Calculated properties

* rhombohedral AlBiO3, +2.4% uniaxial deformation along [0001], cell otherwise fixed: PW91 hole effective mass mh* harmonically averaged over directions 2.083 m₀
* monoclinic MoN2O2Re (space group Pc): PBE near-Fermi-level density of states (DOS, window half-width ≈ 0.4 eV) 0.327 states/eV per atom
* TaMo (space group Pm-3m): SevenNet-l3i5 (machine-learned potential) volume 17 Å^3/atom
* Ga2Al2SnO8 (space group C2/m): r²SCAN static εr 9
* pyrite-type germanium dioxide: PBE ρ 6.416 g cm⁻³, mean distance to the closest neighbouring atom 1.948 Å, lattice parameter along the a axis 4.767 Å, minimum nearest-neighbour distance for Ge 1.948 Å [measured: GeO2 (amorphous): density = 3600 kg/m³]
* rhombohedral EuPbS2 (space group R-3m), (0001)-plane biaxial strain: -1.5%: r²SCAN largest on-site spin moment 6.529 Bohr magnetons
* AuSn8Sb (space group C222), -2.4% biaxial strain in the (001) plane: r²SCAN ΔE vs. the undeformed cell 4.710 meV/atom, mean in-plane stress σ∥ (positive = tensile) -1.180 GPa
* cubic CrF6NaRb2 (space group Fm-3m): SevenNet-l3i5 (machine-learned potential) bulk modulus B0 38 GPa
* orthorhombic CNNbTa (space group Pmm2), +2% uniaxial deformation along [010], cell otherwise fixed: PBE mean distance to the closest neighbouring atom 2.252 Å, shortest N–neighbor distance in the first coordination shell 2.236 Å, longest center-to-vertex distance in the N coordination polyhedron 2.289 Å
* hexagonal C2SiW (space group P63mc): PET-OMat-S (machine-learned potential) lowest optical phonon frequency at Γ (imaginary shown as negative) 57.33 cm⁻¹
* tetragonal AsIn5P4 (space group I-4): WC calculated minimum direct energy gap 0.340 eV
* GaInSe2, 2D sheet: HSE06@PBE calculated minimum direct energy gap 2.196 eV
* orthorhombic AuIn2Sb3 (space group Imm2), in the In2GaSb3 lattice: r²SCAN near-Fermi-level density of states (DOS, window half-width ≈ 0.2 eV) 0.515 states/eV per atom
* cubic H6LiPbTi (space group F-43m): WC magnetic moment per atom 0.1 μB per atom
* monoclinic AlN6Sc5 (space group C2/m), (001)-plane biaxial strain: +1.6%: PBE ΔE vs. the undeformed cell 6.603 meV/atom, mean in-plane stress σ∥ (positive = tensile) 6.014 GPa
* orthorhombic NbO8TaV2 (space group Immm), FM spin arrangement: r²SCAN (remark: doubtful: it includes the strain energy of another functional's geometry) formation enthalpy -2.8 eV/atom
* W2TiRuO8 (space group Pm): r²SCAN near-Fermi-level density of states (DOS, window half-width ≈ 0.4 eV) 0.368 states/eV per atom
* wurtzite GeSi: PET-OMat-S (machine-learned potential) lowest optical phonon frequency at Γ (imaginary shown as negative) 71.69 cm⁻¹
* tetragonal CoHfNiSi2 (space group I-4m2): PBEsol formation enthalpy -0.8 eV/atom
* orthorhombic Mo3W (space group Pmma): PET-OMAD-S (machine-learned potential) volume 15 Å^3/atom
* NaCl-type scandium bismuthide: PBE ρ 7.688 g cm⁻³, mean distance to the closest neighbouring atom 3.016 Å, lattice parameter along the a axis 6.031 Å, ⟨d⟩ from the Bi site to its 6 NNs 3.016 Å [measured: a = 5.954 Å (NaCl type, X-ray diffraction)]
* CdO (space group Fm-3m): PBE+D3(BJ) volume 13 Å^3/atom [measured: volume = 12.95 Å³/atom (diffraction)]
* tetragonal BaFLiTe (space group P4/nmm), (110)-plane biaxial strain: -2.4%: r²SCAN ΔE vs. the undeformed cell 6.314 meV/atom, mean in-plane stress σ∥ (positive = tensile) -1.644 GPa
* rhombohedral AlCSiTa (space group R3m): MACE-MPA-0 (machine-learned potential) GH 29.43 GPa, VRH Young's modulus 82.32 GPa, C11 232.0 GPa, C12 109.2 GPa, C13 77.33 GPa, C33 230.3 GPa
* 2H-tungsten disulfide, ε_[11-20] = -1.5%, uniaxial: GW (G0W0 from PBE) calculated band gap Eg 1.5 eV [measured: unstrained WS2 (P63/mmc): band gap = 1.38 eV]
* Ir3VO8 (space group Cmmm): vdW-DF-C09 near-Fermi-level density of states (DOS, window half-width ≈ 0.4 eV) 0.460 states/eV per atom, spin polarization around the Fermi energy 18.96 %, largest on-site spin moment 0.724 Bohr magnetons
* orthorhombic AlGa2P3 (space group Cmc21), (100)-plane biaxial strain: +0.8%: revPBE (remark: doubtful: the k-points may have missed a band edge, or a crossing of bands) average electron effective mass 0.34 m₀
* FeBr3 (space group R-3): rVV10 (remark: without LO-TO splitting) highest phonon wavenumber at q = 0 (without LO–TO splitting) 203 cm⁻¹
* trigonal C5GeSi6 (space group P31m), ε_[11-20] = -3%, uniaxial: r²SCAN volume 12 Å^3/atom
* cubic Co3O12Rh4Sr (space group Im-3): PBE+U magnetic moment per atom 0.1 μB per atom
* BaY2MnO5 (space group Immm): PBE near-Fermi-level density of states (DOS, window half-width ≈ 0.2 eV) 0.218 states/eV per atom, spin polarization around the Fermi energy -46.08 %, largest on-site spin moment 3.810 Bohr magnetons
* GeHfSiTe8Zr, 2D sheet, uniaxial Δa/a0 = +2% at fixed transverse dimensions, with a the shortest lattice vector: PBE hole effective mass mh* harmonically averaged over directions 0.384 m₀, ΔE vs. the undeformed cell 2.887 meV/atom, uniaxial stress as force per unit width (positive for tension) 1.230 N/m